DFT results

Formula & Space group & System & measured & Functional & Result \\
\hline
ordered Mg$_{0.5}$Cd$_{0.5}$Po & #160 & - & - & r²SCAN+rVV10 & computed electronic band gap 0.64 eV \\
LiHfOsBi & #216 & - & - & DFT-PBE & net magnetization 0.00 μB per atom \\
Eu5Nb4O16(AsO4) & C2/c & - & - & DFT-r2SCAN & computed electronic band gap 0.60 eV \\
CuSe$_2$Br & #14 & - & - & HSE06+D3 & net magnetization 0.00 μB per atom \\
AcIBr2 & P21/m & - & - & DFT-HSE06 & computed direct gap E$_g$^dir 4.35 eV \\
fluorite calcium difluoride & - & - & shear modulus = 42.5 GPa (fluorite), Young's modulus = 111 GPa (polycrystal, coarse-grained) & DFT-r2SCAN & G 44 GPa; Young modulus 114 GPa \\
Sc$_3$Ti & #194 & - & - & DFT-PBE & largest local moment 0.51 μ_B; magnetization 0.00 T; Fermi-level spin polarization magnitude 0.0 %; energy by which FM order is favored over the best competing order -3 meV per magnetic atom \\
Sr$_2$FeAlO$_5$ & #46 & - & - & r²SCAN+U & ρ 4.76 g/cc; energy above the lowest-energy combination of other phases 1 meV atom⁻¹ \\
Hg$_3$PtO$_2$Br$_2$ & #15 & - & - & r²SCAN+D4 & net magnetization 0.00 μB per atom \\
YPt$_2$Si & #63 & - & - & DFT-r2SCAN & formation energy -1.22 eV atom⁻¹ \\
LiBe2(BO3)F2 & P1 & - & - & r²SCAN+rVV10 & ρ 2.38 g/cc; energy above the lowest-energy combination of other phases 49 meV atom⁻¹; cohesive energy 5.91 eV atom⁻¹ \\
Li$_2$Fe$_2$(PO$_4$)(P$_2$O$_7$) & #8 & element: Li & - & r²SCAN+U & computed bandgap after full lithium extraction 0.00 eV \\
RbAgSe & P4/nmm & - & - & an optimally tuned hybrid (PBE-based) & tuned short-range Fock exchange fraction α 30.6 %; spread of the Wannier function used for tuning 2.71 Å² \\
TiB2 & R-3m & - & TiB2 (P6/mmm): volume = 8.59 Å³/atom (diffraction) & DFT-PBE & V/N 9.4 Å³ per atom \\
orthorhombic cobalt monophosphide & - & - & density = 6.24 g/cm³ (MnP type) & DFT-r2SCAN & ρ 6.60 g/cc; energy above the lowest-energy combination of other phases -18 meV atom⁻¹; cohesive energy 4.56 eV atom⁻¹; density of states at the Fermi energy 0.31 per eV per atom \\
CaNi2Si & R-3m & - & CaNi2Si (P63/mmc): volume = 17.16 Å³/atom (diffraction) & DFT-r2SCAN & V/N 14.7 Å³ per atom \\
GdLu$_2$ScO$_6$ & #2 & - & - & DFT-PBE & largest local moment 6.77 μ_B; magnetization 0.00 T; energy by which FM order is favored over the best competing order -5 meV per magnetic atom \\
LaGe2SbSe6 & R3 & - & - & rev-vdW-DF2 & computed electronic band gap 1.06 eV \\
pyrite-type tin(IV) oxide & #205 & - & SnO2 (P42/mnm): electronic permittivity = 4.1 (approximate value) & DFT-r2SCAN & high-frequency dielectric constant ε$_∞$ (r2SCAN) 4.73 \\
aluminium metaphosphate (AlP$_3$O$_9$) & #14 & - & volume = 13.98 Å³/atom (296 K, diffraction) & r²SCAN+rVV10 & V/N 15.8 Å³ per atom \\
Rb2SnO2 & P212121 & - & - & DFT-HSE06 & computed direct gap E$_g$^dir 3.08 eV \\
Li$_2$CdGe & #164 & - & - & DFT-r2SCAN & computed electronic band gap 0.00 eV \\
Cs2C7N10 & P1 & - & - & r²SCAN+rVV10 & formation energy -0.15 eV atom⁻¹ \\
Li2ZrN2 & P-3m1 & gap: HSE06 & - & the Bethe-Salpeter equation (on r²SCAN's bands) & S$_1$ exciton binding energy (BSE) 0.219 eV; E(first bright exciton) − E(S$_1$) 11 meV; total oscillator strength density of the lowest-lying bright exciton 3.07 per nm³; first bright exciton's oscillator strength in its most strongly absorbed polarisation 4.6 per nm³ \\